Simulation summary

* M'-type yttrium orthotantalate: hybrid DFT (HSE06) lattice constant a 5.111 angstrom, b lattice parameter 5.474 angstrom, unit cell dimension c 5.292 angstrom, mass per unit volume 7.537 g/cm3, nearest-neighbor distance averaged over all atoms 1.971 angstrom, conventional-cell β 96.51 degrees [measured: a = 5.109, c = 5.296 Å (powder, synchrotron X-ray diffraction, on the paper's own axes); YTaO4 (M' monoclinic, P2/c): density = 7.55 g/cm³ (lightly doped phosphor)]
* orthorhombic CsBrF2 in No. 58: DFT (r2SCAN) lattice constant a 5.874 angstrom, b lattice parameter 7.701 angstrom, unit cell dimension c 4.917 angstrom, mass per unit volume 3.745 g/cm3, nearest-neighbor distance averaged over all atoms 2.246 angstrom, smallest first-neighbour distance of fluorine 1.973 angstrom